DFT results

| formula | symmetry | method | remark | result | experimental value |
|---|---|---|---|---|---|
| manganese tin oxide (MnSnO₄) | P2₁/c, no. 14 | r2SCAN+rVV10 | - | largest atomic moment 2.47 μB; magnetisation 0.00 T; lead of parallel spins over the best other order -21.9 meV per magnetic atom | - |
| U₅Si₃C | P6₃/mcm, no. 193 | r2SCAN | - | largest atomic moment 2.14 μB; magnetisation 0.08 T; size of the spin polarisation at Fermi level 15 % | - |
| potassium palladium arsenide (K₂PdAs₂) | Cmcm, no. 63 | r2SCAN | - | largest atomic moment 0.10 μB; magnetisation 0.05 T; size of the spin polarisation at Fermi level 38 %; lead of parallel spins over the best other order 15.3 meV per magnetic atom | - |
| sodium praseodymium technetium oxide (NaPrTc₂O₆) | Pmn2₁, no. 31 | r2SCANh | 4f moments left out | largest atomic moment 1.58 μB; magnetisation 0.00 T; lead of parallel spins over the best other order -228 meV per magnetic atom | - |
| FeN₂H₅Cl | P1, no. 1 | r2SCAN+rVV10 | - | largest atomic moment 3.22 μB; magnetisation 0.00 T; lead of parallel spins over the best other order -63.6 meV per magnetic atom | - |
| Mn2RhIr | I4/mmm | r2SCAN | - | largest atomic moment 3.53 μB; magnetisation 0.00 T; size of the spin polarisation at Fermi level 0.0 %; lead of parallel spins over the best other order -74 meV per magnetic atom | - |
| VIBr | I4₁md, no. 109 | r2SCAN+U | - | largest atomic moment 2.63 μB; magnetisation 0.00 T; lead of parallel spins over the best other order -2.1 meV per magnetic atom | - |
| cesium copper nickel fluoride (CsCu₂NiF₉) | Cmmm, no. 65 | r2SCAN | - | largest atomic moment 1.79 μB; magnetisation 0.00 T; size of the spin polarisation at Fermi level 0.0 %; lead of parallel spins over the best other order -104 meV per magnetic atom | - |
| Gd7Rh3 | P63mc | r2SCAN | - | largest atomic moment 7.24 μB; magnetisation 2.37 T; size of the spin polarisation at Fermi level 49 %; lead of parallel spins over the best other order 6 meV per magnetic atom | - |
| lithium manganese chromium chloride (LiMnCrCl₆) | R3, no. 146 | r2SCAN | - | largest atomic moment 4.42 μB; magnetisation 0.12 T; lead of parallel spins over the best other order -14.9 meV per magnetic atom | - |
| half-Heusler BiPtGd | - | r2SCAN | - | largest atomic moment 7.06 μB; magnetisation 0.00 T; size of the spin polarisation at Fermi level 0.0 %; lead of parallel spins over the best other order -8 meV per magnetic atom | ordered moment 7.6 μB (half-Heusler (MgAgAs type), for Gd, 0 K, neutron powder diffraction), saturation moment per atom 2.167 μB (single crystal, in a saturating field, 1.4 K, high-field magnetisation) |
| Cu2Cr4TeSe5Cl2 | P21 | r2SCAN | - | largest atomic moment 2.99 μB; magnetisation 0.48 T; lead of parallel spins over the best other order 19 meV per magnetic atom | - |
| tantalum cobalt nickel silicide (Ta₂Co₂NiSi) | C2/m, no. 12 | r2SCAN | - | largest atomic moment 0.37 μB; magnetisation 0.21 T; size of the spin polarisation at Fermi level 16 %; lead of parallel spins over the best other order 13 meV per magnetic atom | - |
| intermetallic ThUAu₄ | P6/mmm, no. 191 | r2SCAN | - | largest atomic moment 2.52 μB; magnetisation 0.00 T; size of the spin polarisation at Fermi level 0.0 %; lead of parallel spins over the best other order -51 meV per magnetic atom | - |
| calcium chromium oxide (CaCr₃O₄) | Pm3̄n, no. 223 | r2SCAN | - | largest atomic moment 2.73 μB; magnetisation 0.00 T; lead of parallel spins over the best other order -313.7 meV per magnetic atom | - |
| cobalt tetrafluoride (CoF₄) | Fdd2, no. 43 | r2SCAN+U | - | largest atomic moment 2.28 μB; magnetisation 0.00 T; lead of parallel spins over the best other order -6 meV per magnetic atom | - |